Calculated properties

In₂GaAlO₆ (space group P6̄m2, hexagonal), under biaxial strain of -1.5% in the (0001) plane
functional: DFT-PBE
calculated energy gap: 1.73 eV

magnesium tin nitride (space group P3m1, trigonal), under biaxial strain of -2% in the (0001) plane
functional: PBE+D3(BJ)
calculated energy gap: 0.00 eV
experiment: unstrained MgSnN2 (alloy, Fm-3m): band gap 2.3 eV